Simulation summary

- AuCa2O2Cl in R-3m, #166, with the lattice vectors of Ca2AuO2Br: HSEsol theoretical smallest direct gap 4.110 eV
- t-lanthanum niobate: HISS theoretical smallest direct gap 6.812 eV [experiment: LaNbO4 (C2/c): optical gap = 4.35 eV (from a fit that allows for excitons, at an unstated temperature, by diffuse reflectance, on a powder)]
- MgHg3S2Te2 in Amm2: HSE06 hybrid DFT theoretical smallest direct gap 0.524 eV, hole mass (harmonic mean over directions) 0.140 m_e
- ordered In0.5Al0.5P0.75Sb0.25 in R3m, #160, (11-20) in-plane biaxial strain of +1%: rMGGAC (remark: doubtful: the run may have ended in a false, metastable or unconverged electronic or spin state) theoretical smallest direct gap 1.458 eV